Computed values

1. C4F6 in R-3m, biaxially strained by +1% in the (0001) plane: PBEsol+D3(BJ) volume per atom 12 Å³/atom
2. TbPtC2 in Amm2, [100] axis strained uniaxially by +1%: HSE net magnetic moment μ 1.5 μB per atom
3. AgCdHgBSe4 in I-4, +3% uniaxial strain along [100], other dimensions held: evGW0@r2SCAN calculated minimum direct band gap 0.581 eV
4. LuAgMo2O8 in P-3m1: GGA-PBEsol (remark: doubtful) direction-averaged hole mass mh (harmonic mean) 8.066 mₑ
5. LaCoAs in I41md: HSE (remark: doubtful: a missing or small moment may come from starting with too little spin, or none) heat of formation -0.8 eV/atom
6. manganese selenide (MnSe) in P-3m1: rev-vdW-DF2 (remark: not the ground state) volume per atom 20 Å³/atom; vs experimental value: MnSe (P63mc): volume 24.70 Å³/atom (diffraction)
7. TaPt in Pm-3m: HSE12 calculated electronic band gap 0.0 eV; vs experimental value: TaPt (phase not stated): band gap 0 eV (a metal, no gap)
8. ZrNb2CrC4 in R3m: r²SCAN electronic density of states near the Fermi level (within about 0.2 eV) 0.270 states/eV per atom, spin polarization around the Fermi energy 10.71 %, maximum local spin moment 2.481 μ_B
9. PbRh2S6 in P-31m: HSE calculated electronic band gap 0.0 eV
10. hexagonal close-packed aluminum: PET-MAD-S 1.6 (machine-learned potential) volume per atom 16 Å³/atom; vs experimental value: Al (Fm-3m): volume 16.41 Å³/atom (diffraction)
11. HfSn3S4Se2Te2 in Cm, -0.8% biaxial strain in the (001) plane: r2SCAN+D3(BJ) calculated electronic band gap 0.0 eV
12. Ta2Nb4FeIr in Pm: GGA-PBEsol volume per atom 16 Å³/atom